Compound, Symmetry, Case, Functional, Mean atomic volume [A^3/atom], observed
MoVTiSi₆, "P2, No. 3", -, PBEsol, 13.2, -
Cu₁₀HfSr, "P6/mmm, No. 191", (10-10) plane strained biaxially by +1.5%, PBEsol, 14.4, -
A-La₂O₃, -, (10-10) plane strained biaxially by +0.75%, PBEsol, 16.0, unstrained La2O3 (Ia-3): volume = 18.62 Å³/atom (diffraction)
Ga2AlN2Sb, Cm, -, PBE, 15.9, -
Si₃GeSn₂, "Imm2, No. 44", +2% uniaxial strain parallel to [010], PBEsol, 25.2, -
Ga₃B₃N₄Sb₂, "P-6m2, No. 187", -, rev-vdW-DF2, 17.3, -
ilmenite-type NiMnO₃, -, (0001) plane strained biaxially by -0.8%, PET-OMat-S (machine-learned potential), 9.8, -
ordered Mg₀.₁₂₅Zn₀.₈₇₅O, "Pm, No. 6", -, PBEsol, 11.8, -
InCu7O4, P2/m, -, PBE, 14.8, -
W2MoN3, Imm2, -, SevenNet-0 (machine-learned potential), 10.4, -
K2Te, Fm-3m, -, r2SCAN, 45.7, volume = 45.15 Å³/atom (diffraction)
Mn₄CaEuP₄, "P2/m, No. 10", (001) plane strained biaxially by -1.6%, MACE-MPA-0 (machine-learned potential), 16.7, -